Calculated properties

1. Rb2CaMgBi2 (P-4m2): SCAN+rVV10 calculated widest gap near the Fermi level 0.717 eV, calculated gap between filled and empty levels 0.717 eV
2. β-NaFeO2-type MgSiN₂, substitutional selenium impurity at the silicon site (Se_Si), 1 in 8: HISS calculated widest gap near the Fermi level 3.904 eV, calculated gap between filled and empty levels 3.904 eV; vs experiment: undoped MgSiN2 (wurtzite-type superstructure, orthorhombic, Pna21): band gap 5.6 eV (powder, X-ray absorption and emission spectroscopy)
3. PdSiS₃ (C2/m): hybrid DFT (HSE06) calculated widest gap near the Fermi level 2.322 eV, calculated gap between filled and empty levels 2.322 eV
4. Ge₂N₂O (Cmc2₁), substitutional phosphorus impurity at the nitrogen site (P_N), 12.5% P: TPSS calculated widest gap near the Fermi level 2.627 eV, calculated gap between filled and empty levels 2.627 eV
5. tetragonal SrTiO₃ (I4/mcm): PBE0 calculated widest gap near the Fermi level 4.177 eV, calculated gap between filled and empty levels 4.177 eV; vs experiment: band gap 3.22 eV (perovskite, single crystal, 8 K, photoluminescence)
6. BaMnS₂O₈ (R3̄): DSH calculated widest gap near the Fermi level 8.986 eV, calculated gap between filled and empty levels 8.986 eV, largest spin moment on one atom 4.579 μB
7. ilmenite-type ZnSiO₃ (R3̄), substitutional magnesium impurity at the silicon site (Mg_Si), 1 in 14: DFT (r2SCAN) calculated widest gap near the Fermi level 4.422 eV, calculated gap between filled and empty levels 0.000 eV
8. Pb₃S₂Te (C2/c), substitutional silver impurity at the lead site (Ag_Pb) (site 1 of 2), 1 in 18: DFT-PBEsol calculated widest gap near the Fermi level 0.404 eV, calculated gap between filled and empty levels 0.000 eV
9. TaWReS₆, substitutional chlorine impurity at the sulfur site (Cl_S) (next to 1 Re and 2 W) in a sheet, 1 in 30: r2SCAN+rVV10 calculated widest gap near the Fermi level 0.726 eV, calculated gap between filled and empty levels 0.726 eV
10. CsAgO (I4/mmm): hybrid DFT (HSE06) calculated widest gap near the Fermi level 2.759 eV, calculated gap between filled and empty levels 2.759 eV
11. Ba₂CaAl₂P₄ (P1̄), substitutional scandium impurity at the calcium site (Sc_Ca), 1 in 4: hybrid DFT (HSE06) calculated widest gap near the Fermi level 0.781 eV, calculated gap between filled and empty levels 0.000 eV
12. K₂TaNbO₆ (Cm), substitutional molybdenum impurity at the tantalum site (Mo_Ta), 1 in 4: hybrid DFT (HSE06) calculated widest gap near the Fermi level 2.437 eV, calculated gap between filled and empty levels 0.000 eV, net spin moment of the cell 1 μB, largest spin moment on one atom 0.590 μB; vs experiment: undoped KTa0.5Nb0.5O3 (alloy): band gap 3.6 eV
13. ecandrewsite (ZnTiO₃), substitutional nickel impurity at the zinc site (Ni_Zn), 25% Ni: hybrid DFT (HSE06) calculated widest gap near the Fermi level 4.468 eV, calculated gap between filled and empty levels 4.468 eV, net spin moment of the cell 2 μB, largest spin moment on one atom 1.745 μB; vs experiment: undoped ZnTiO3 (R-3): band gap 3.06 eV
14. Mo3Te4 (R-3), S substituting for Te (3-fold site), 1 in 16: hybrid DFT (HSE06) calculated widest gap near the Fermi level 1.072 eV, calculated gap between filled and empty levels 0.102 eV; vs experiment: undoped Mo3Te4 (hR15, R-3): band gap 0 eV (a metal, no gap)
15. SiSbSe₃, two-dimensional crystal: hybrid DFT (HSE06) calculated widest gap near the Fermi level 1.744 eV, calculated gap between filled and empty levels 1.744 eV
16. Sb2STe2, neutral S vacancy (3-fold site) in a sheet, 40-atom cell: DFT (LDA) (remark: doubtful: the cells may differ in a second way, such as a distortion that only some of them made, so their differences needn't come from the stated change) calculated widest gap near the Fermi level 0.808 eV, calculated gap between filled and empty levels 0.808 eV
17. RaMnTeO6 (P312), neutral Ar interstitial, 27-atom cell: hybrid DFT (HSE06) calculated widest gap near the Fermi level 3.683 eV, calculated gap between filled and empty levels 3.683 eV, net spin moment of the cell 9 μB, largest spin moment on one atom 2.752 μB
18. WMoS₄ (Cm), substitutional arsenic impurity at the sulfur site (As_S) (site 1 of 4), 1 in 24: r2SCAN+D3(BJ) calculated widest gap near the Fermi level 0.829 eV, calculated gap between filled and empty levels 0.000 eV; vs experiment: undoped WMoS4 (alloy, P63/mmc): band gap 1.4 eV (photoluminescence at ambient conditions)
19. Na₂HgSnSe₄ (I4̄), substitutional indium impurity at the mercury site (In_Hg), 1 in 4: hybrid DFT (HSE06) calculated widest gap near the Fermi level 1.870 eV, calculated gap between filled and empty levels 0.000 eV
20. ScAgH₄Cr₂O₁₀ (P1̄), substitutional vanadium impurity at the chromium site, 1 in 6: DFT (r2SCAN) calculated widest gap near the Fermi level 1.415 eV, calculated gap between filled and empty levels 0.102 eV
21. Cs₂Se₂O₅ (P1): hybrid DFT (HSE06) calculated widest gap near the Fermi level 5.149 eV, calculated gap between filled and empty levels 5.149 eV
22. GaAl₃N₄ (I4̄2m), neutral aluminum antisite on the gallium site (Al_Ga), 40-atom cell: optB86b-vdW calculated widest gap near the Fermi level 3.405 eV, calculated gap between filled and empty levels 3.405 eV; vs experiment: GaAl3N4 (alloy, P63mc): band gap 5.2 eV (film, doped, 295 K, photoluminescence)
23. HfSnSe4 (P-3m1): DFT (LDA) calculated widest gap near the Fermi level 0.265 eV, calculated gap between filled and empty levels 0.265 eV
24. V₂Te₉ (C2/c): HSE06+D3(BJ) (remark: doubtful: a missing or small moment may come from starting with too little spin, or none) calculated widest gap near the Fermi level 0.845 eV, calculated gap between filled and empty levels 0.845 eV